| crystal | symmetry | case | functional | remark | result | lab value |
|---|---|---|---|---|---|---|
| Zn<sub>2</sub>NF | - | atomically thin sheet | DFT-PBE | - | average distance from each atom to its closest neighbor 1.989 Å; distance between the outermost atomic planes 3.097 Å; lattice constant a 3.371 Å; mean F-site bond distance (CN = 3) 2.146 Å | - |
| trigonal Ni<sub>2</sub>Pd | #164 | - | DFT-PBEsol | - | N(E) within ~0.2 eV of E<sub>F</sub> 1.671 states/eV per atom; average v<sub>F</sub> 2.573 10⁵ m/s; spin polarisation of the electronic states near the Fermi level -76.83 %; maximum local spin moment 0.737 μB | - |
| monoclinic LiNbO<sub>3</sub> | #12 | under biaxial strain of +2% in the (001) plane | DFT-PBE | - | average volume per atom 13.3 Å³/atom | unstrained LiNbO3 (R3c): volume 10.55 Å³/atom (diffraction) |
| tetragonal YAlN<sub>2</sub> | #115 | using the YGaN<sub>2</sub> cell parameters | DFT-PBEsol | - | average distance from each atom to its closest neighbor 2.055 Å; mean Al-site bond distance (CN = 4) 1.993 Å | - |
| PtPdS<sub>4</sub> | - | atomically thin sheet, +1.5% equibiaxial in-plane strain | DFT-PBEsol | - | average distance from each atom to its closest neighbor 2.380 Å; distance between the outermost atomic planes 2.387 Å; shortest Pt–X distance (X in the first shell) 2.378 Å; maximum first-shell bond length around platinum 2.381 Å | - |
| VNbO4 | Cmmm | +1.6% biaxial strain in the (001) plane | PET-OMat-S (machine-learned potential) | - | average volume per atom 11.9 Å³/atom | - |
| tetragonal SiO<sub>2</sub> | #139 | at 6 GPa | non-SCC DFTB (tight binding) | - | average volume per atom 16.0 Å³/atom | SiO2 (P3221) at ambient pressure: volume 13.03 Å³/atom (diffraction) |
| trigonal AgNi | #156 | - | MACE-MPA-0 (machine-learned potential) | without LO-TO splitting | top zone-centre optical mode 244 cm^-1 | - |
| PbZnSe<sub>2</sub> | - | atomically thin sheet, +4.5% equibiaxial in-plane strain | DFT-PBE | doubtful | electron affinity χ 5.74 eV | - |
| hexagonal In<sub>2</sub>GaAlO<sub>6</sub> | #187 | [0001] axis strained by +2.4%, remaining dimensions unchanged | DFT-PBEsol | - | average distance from each atom to its closest neighbor 1.985 Å; shortest Ga–X distance (X in the first shell) 1.901 Å; maximum first-shell bond length around gallium 2.015 Å | - |
| GaB2As3 | Imm2 | +1% biaxial strain in the (001) plane | DFT-PBE | - | lowest zone-center optical phonon frequency (negative if imaginary) 98.10 cm^-1 | - |
| Cu2WS4 | - | sheet, +4% biaxial strain in its plane | WC | - | calculated band-gap energy 1.47 eV | - |
| Cu2InAlO4 | P312 | - | DFT-PBE | - | ΔE vs. P-3m1 order -52.43 meV/atom | - |
| zinc-blende GaN | - | +2.4% biaxial strain in (001), no Poisson relaxation | MACE-MPA-0 (machine-learned potential) | - | strain energy E<sub>s</sub> 14.02 meV/atom; mean in-plane stress σ<sub>∥</sub> (positive = tensile) 7.720 GPa | - |
| ilmenite MgSnO<sub>3</sub> | - | ε_[0001] = +0.75%, uniaxial | DFT-PBEsol | - | lattice constant a 5.271 Å; unit cell dimension c 14.21 Å; volumetric mass density 5.568 g cm⁻³; average distance from each atom to its closest neighbor 2.046 Å; shortest Sn–X distance (X in the first shell) 2.042 Å; maximum first-shell bond length around tin 2.140 Å | unstrained MgSnO3 (ilmenite, R-3): a = 5.25, c = 14.09 Å (X-ray diffraction) |
| AlSb | F-43m | +3% biaxial strain in the (001) plane, other dimensions held | DFT (r2SCAN) | - | strain energy E<sub>s</sub> 19.51 meV/atom; mean in-plane stress σ<sub>∥</sub> (positive = tensile) 3.343 GPa | - |
| orthorhombic TiTaNbMo<sub>3</sub> | #35 | - | DFT (r2SCAN) | - | average volume per atom 16.4 Å³/atom | - |
| orthorhombic WMoN<sub>2</sub> | #58 | - | DFT (r2SCAN) | doubtful: the cells may differ in a second way, such as a distortion that only some of them made, so their differences needn't come from the stated change | N(E) within ~0.4 eV of E<sub>F</sub> 0.437 states/eV per atom; ΔE vs. Cm order 24.06 meV/atom | - |
| orthorhombic Cu<sub>3</sub>CSe | #47 | ε_[100] = +1.5%, uniaxial | DFT-PBE | - | calculated band-gap energy 0.00 eV | - |
| B1 RbH | - | under biaxial strain of -3% in the (001) plane | DFT (LDA) | - | harmonic average of the effective mass of holes over crystal directions 0.711 mₑ; strain energy E<sub>s</sub> 6.082 meV/atom; mean in-plane stress σ<sub>∥</sub> (positive = tensile) -1.388 GPa | - |
| monoclinic Sn<sub>2</sub>CO<sub>6</sub> | #5 | - | DFT (r2SCAN) | - | E<sub>f</sub> -1.34 eV atom⁻¹ | - |
| GeBiSbS<sub>4</sub> | - | atomically thin sheet | hybrid DFT (HSE06) | doubtful: the step to a band edge, which was taken from another method's bands, may not hold here | ionization potential (IP) 6.31 eV | - |
| tetragonal LaMnSi | #129 | AFM, alternating (100) planes | DFT (r2SCAN) | - | N(E) within ~0.4 eV of E<sub>F</sub> 0.559 states/eV per atom; maximum local spin moment 3.329 μB | LaMnSi (P4/nmm): ordered moment 3.27 μB (powder, for Mn, 1.4 K, neutron diffraction) |
| trigonal WMoSSe<sub>3</sub> | #156 | strained +3% in shear between [1-100] and [11-20] | GFN1-xTB (tight binding) | - | calculated E<sub>g</sub>^dir 1.522 eV | - |